Au2In3Sb [R3m], -1.5% biaxial strain in the (0001) plane
functional: SCAN
density of states within about 0.2 eV of the Fermi level: 0.337 states/eV per atom

greenockite (cadmium sulphide)
functional: r2SCAN meta-GGA
volume: 25 Å³ per atom
experimental value: volume = 25.12 Å³/atom (diffraction)

Ni4GeSi3 [R3, no. 146], -1% biaxial strain in the (0001) plane
functional: SevenNet-l3i5 (machine-learned potential)
energy relative to the unstrained cell: 0.877 meV/atom
mean in-plane stress, positive in tension: -1.169 GPa

In2PSb [R3m, no. 160]
functional: DFT (PBEsol)
lattice constant a: 4.379 Å
lattice constant c: 21.58 Å
density: 5.316 g/cm³
mean distance to the nearest neighbour: 2.619 Å
shortest distance from P to its first shell of neighbours: 2.545 Å
longest distance from P to its first shell of neighbours: 2.634 Å

MoSTe [R3m, no. 160], +2% uniaxial strain along [1-100]
functional: r2SCAN+D3(BJ)
volume: 21 Å³ per atom

intermetallic MnFe2Ni3 [P2/m, no. 10], -2.25% biaxial strain in the (001) plane
functional: DFT (PBEsol)
lattice constant a: 4.221 Å
lattice constant b: 2.407 Å
lattice constant c: 6.128 Å
density: 9.144 g/cm³
mean distance to the nearest neighbour: 2.407 Å
shortest distance from Mn to its first shell of neighbours: 2.407 Å

orthorhombic SZO [Pnma, no. 62], +1.5% uniaxial strain along [010]
functional: rigid-ion Morse (force field)
volume: 14 Å³ per atom
experimental value: unstrained SrZrO3 (Pnma): volume = 13.79 Å³/atom (diffraction)

InAl3Sb2As2 [Amm2, no. 38]
functional: MACE-MPA-0 (machine-learned potential)
lowest optical phonon at the zone centre (negative if imaginary): 44.91 cm⁻¹

Sr2Ta2O7 (strontium pyrotantalate) [Fd-3m, no. 227]
functional: RPBE
computed band gap: 1.7 eV
experimental value: Sr2Ta2O7 (Cmcm): band gap = 4.5 eV

indium gallium nitride InGaN2 [Pmc21, no. 26], -0.75% uniaxial strain along [010]
functional: DFT (PBEsol)
energy relative to the unstrained cell: 0.513 meV/atom
uniaxial stress, positive in tension: -1.578 GPa

Pb2NbSnO6 [P4/mmm]
functional: DFT-LDA
volume: 13 Å³ per atom

hcp Ru [P63/mmc], +2% biaxial strain in the (0001) plane, other dimensions held
functional: GFN1-xTB (tight binding)
energy relative to the unstrained cell: 17.50 meV/atom
mean in-plane stress, positive in tension: 8.983 GPa

Ga2AlBAs4 [Pm], at 6 GPa
functional: HSE06@PBE
computed band gap: 1.3 eV

vanadium ruthenium germanide V6RuGe [Pm-3, no. 200]
functional: MACE-MPA-0 (machine-learned potential)
shear modulus (Hill average): 85.39 GPa
Young's modulus (Hill average): 223.5 GPa
elastic constant C11: 317.1 GPa
elastic constant C12: 133.1 GPa
elastic constant C44: 81.24 GPa
Poisson's ratio (Hill average): 0.308

Ge4SSe2Te [Pmm2, no. 25]
functional: MACE-MPA-0 (machine-learned potential)
formation energy: -0.2 eV per atom

indium gallium antimonide InGaSb2 [Cm, no. 8], -2.4% biaxial strain in the (100) plane
functional: DFT (PBEsol)
longest distance from In to its first shell of neighbours: 2.818 Å
strain normal to the (100) plane: 1.383 %

Hf3CN2 [P-3m1, no. 164]
functional: DFT (PBEsol)
density of states within about 0.2 eV of the Fermi level: 0.271 states/eV per atom

rhombohedral LAO, +2.4% uniaxial strain along [1-100]
functional: DFT-LDA
volume: 11 Å³ per atom
experimental value: unstrained LaAlO3 (R-3c): volume = 11.05 Å³/atom (diffraction)

TaSbO5 [I4mm, no. 107]
functional: r2SCAN meta-GGA
remark: doubtful: it includes the strain energy of another functional's geometry
formation energy: -2.1 eV per atom

orthorhombic zinc silicon nitride [Pna21, no. 33]
functional: HSE06@PBE
computed band gap: 4.7 eV

Sn3S2Te [P-3m1]
functional: DFT (PBE)
density: 5.532 g/cm³
mean distance to the nearest neighbour: 2.980 Å
lattice constant a: 4.270 Å
lattice constant c: 10.41 Å
mean distance from the Sn site to its 6 nearest neighbours: 3.018 Å

indium hafnium zirconium silicide In2HfZrSi2 [P-3m1, no. 164]
functional: DFT (PBEsol)
remark: doubtful: it includes the strain energy of another functional's geometry
formation energy: -0.1 eV per atom

intermetallic Fe3Co2Ni [Cmmm, no. 65], +1.5% uniaxial strain along [100]
functional: DFT (PBEsol)
magnetic moment: 2.0 μB per atom

hcp nickel [P63/mmc, no. 194], -0.8% biaxial strain in the (11-20) plane
functional: DFT (PBEsol)
lattice constant a: 2.436 Å
lattice constant c: 3.982 Å
density: 9.450 g/cm³
mean distance to the nearest neighbour: 2.436 Å
shortest distance from Ni to its first shell of neighbours: 2.436 Å
longest distance from Ni to its first shell of neighbours: 2.465 Å
experimental value: unstrained Ni (cubic, Fm-3m): density = 8.9 g/cm³ (293 K); unstrained Ni (hexagonal, P63/mmc): a = 2.5, c = 4.09 Å (condensed from nickel vapour)

Al2PBi [R3m]
functional: MACE-MPA-0 (machine-learned potential)
volume: 26 Å³ per atom

TiSi3O8 [P3m1, no. 156]
functional: DFT (PBEsol)
remark: doubtful
electron effective mass: 4.35 electron masses

rocksalt lead(II) sulfide
functional: B3LYP
computed smallest direct gap: 1.133 eV
experimental value: smallest direct gap = 0.41 eV (rocksalt, 300 K)

SnGeO4 [P-421m, no. 113]
functional: DFT-LDA
remark: doubtful: it includes the strain energy of another functional's geometry
formation energy: -2.0 eV per atom

LiBS2 (lithium metathioborate) [P3m1, no. 156], +1% uniaxial strain along [0001]
functional: DFT-LDA
volume: 14 Å³ per atom

In2AsP [P-4m2]
functional: PET-OMAD-S (machine-learned potential)
lowest optical phonon at the zone centre (negative if imaginary): 58.44 cm⁻¹

indium aluminum phosphide In3AlP4 [Cm, no. 8], on the lattice of Ga3AlP4
functional: r2SCAN meta-GGA
computed band gap: 1.5 eV
experimental value: In3AlP4 (alloy, P63mc): band gap = 2.05 eV (nanostructure, 300 K, cathodoluminescence)

titanium iron oxide TiFeO3 [Cmcm, no. 63]
functional: DFT (PBEsol)
volume: 10 Å³ per atom
experimental value: TiFeO3 (R-3): volume = 10.53 Å³/atom (diffraction)